First-principles data

PtPd2Au (space group P4/mmm), +3% biaxial strain in the (001) plane / DFT (PBEsol) / mean atomic volume: 15.4 A^3/atom
InBi (space group P4/nmm) / MACE-MPA-0 (machine-learned potential) / mean atomic volume: 31.8 A^3/atom [measured: volume = 29.88 Å³/atom (diffraction)]
Zn6Se4TeS (space group C222) / Stillinger-Weber (force field) / mean atomic volume: 23.3 A^3/atom
GaNbO₄ (space group C2/m), +3% equibiaxial strain in (001) / r2SCAN meta-GGA / mean atomic volume: 13.0 A^3/atom [measured: unstrained GaNbO4 (C2): volume = 12.59 Å³/atom (diffraction)]
Sc₂In₃YSb₆ (space group P3m1) / r2SCAN meta-GGA / mean atomic volume: 27.9 A^3/atom
ZnIn₂GeO₆ (space group R3), -1.6% uniaxial strain parallel to [0001] / MACE-MPA-0+D3(BJ) (machine-learned potential) / mean atomic volume: 11.3 A^3/atom
Cd₃Hg₂SSe₄ (space group R3m) / DFT (PBEsol) / mean atomic volume: 27.8 A^3/atom
Sr₅TaSb₃O₁₅ (space group P3m1) / r2SCAN meta-GGA / mean atomic volume: 13.4 A^3/atom
CuSbTe2 (space group Cmmm) / PET-MAD-S 1.6 (machine-learned potential) / mean atomic volume: 25.6 A^3/atom
Al8N4AsP3 (space group Cm) / r2SCAN meta-GGA / mean atomic volume: 14.8 A^3/atom
Ta2Ir (space group I4/mmm), +1% uniaxial strain along [001] / r2SCAN meta-GGA / mean atomic volume: 16.9 A^3/atom
In₃AlP₂Sb₂ (space group P3m1), -0.5% equibiaxial strain in (10-10) / PET-OMAD-S (machine-learned potential) / mean atomic volume: 28.1 A^3/atom
A15 Nb / AM05 / mean atomic volume: 18.1 A^3/atom [measured: Nb (Im-3m): volume = 18.56 Å³/atom (diffraction)]
Pd2SeS3 (space group P21), -2.4% biaxial strain in the (001) plane / rVV10 / mean atomic volume: 20.5 A^3/atom
V3Si (space group I-42m) / r2SCAN meta-GGA / mean atomic volume: 13.2 A^3/atom [measured: V3Si (Pm-3n): volume = 13.30 Å³/atom (diffraction)]
Fe₅Co₃PtNi (space group P4mm) / MACE-MPA-0 (machine-learned potential) (remark: doubtful: it relaxed to a cell whose proportions differ from the given one's by over 8%) / mean atomic volume: 12.2 A^3/atom